Calculated properties

DFT-r2SCAN gives ordered NbW0.5Mo0.5S4 [Pmm2] a computed bandgap of 0.00 eV.

DFT-PBE gives Sm2CoSn3 [P6/mmm] a heat of formation of -0.43 eV/atom.

Experiment gives BP (F-43m) a smallest direct gap of 4.25 eV (film, photo- and electroreflectance). DFT (LDA) predicts that c-BP ((110) plane strained biaxially by +2.4%, remaining dimensions unchanged) has a computed smallest valence-to-conduction band gap at the same k-point of 3.001 eV.

MACE-MPA-0+D3(BJ) (machine-learned potential) predicts that Pb3ZrTi2O9 [Pm] (+3.6% equibiaxial strain in (001)) has a strain energy of 19.15 meV atom⁻¹ and a mean biaxial stress (tension positive) of 5.886 GPa.

PET-MAD-S 1.6 (machine-learned potential) predicts that FeNiP2Br2 [Pm] (at 3 GPa) has a V/N of 16.5 Å3/atom.

MACE-MPA-0 (machine-learned potential) predicts that B20 NiSi (-3% [111] uniaxial strain) has a strain energy of 5.965 meV atom⁻¹ and a longitudinal stress in uniaxial tension (+) or compression (−) of -5.686 GPa.

DFT-PBEsol predicts that Ga7AlP6Sb2 [Pm] has a shortest Al–X distance (X in the first shell) of 2.328 angstrom and a longest Al bond length in the first coordination shell of 2.568 angstrom.

DFT-PBE gives TlGaF4 [I-4m2] (remark: doubtful) a length of lattice vector c of 3.894 angstrom and a mean distance between the thallium site and the 8 closest atoms of 2.999 angstrom.